## LaCuO2 (P63/mmc)
DFT-r2SCAN results
remark: without LO-TO splitting
highest zone-center phonon frequency: 710 cm-1
experimental value: LaCuO2 (3-layer polytype, R-3m): highest zone-centre phonon = 652 cm⁻¹ (powder, Raman)

## V2WSi6 (C222)
DFT-r2SCAN results
formation energy: -0.40 eV/atom

## PdSnS3 (C2/m)
r²SCAN+rVV10 results
formation energy: -0.48 eV/atom

## rhombohedral ScCuO2, -1.6% uniaxial strain along [1-100]
rVV10 results
energy relative to the unstrained cell: 1.997 meV/atom
uniaxial stress, positive in tension: -2.781 GPa

## VNbC2 (P-6m2)
DFT (LDA) results
formation energy: -0.33 eV/atom

## Hf2S2SeTe (P3m1), on the lattice of Ti2S2SeTe
r²SCAN+rVV10 results
lowest optical phonon at the zone centre (negative if imaginary): 31.51 cm⁻¹

## Ni2In2Ge (P-3m1)
DFT-r2SCAN results
density: 8.565 g/cm³
mean distance to the nearest neighbour: 2.558 Å
lattice constant a: 4.164 Å
lattice constant c: 5.418 Å
mean distance from the In site to its 8 nearest neighbours: 2.765 Å

## RuCuAl6 (Fm-3m)
DFT-PBEsol results
bulk modulus: 128 GPa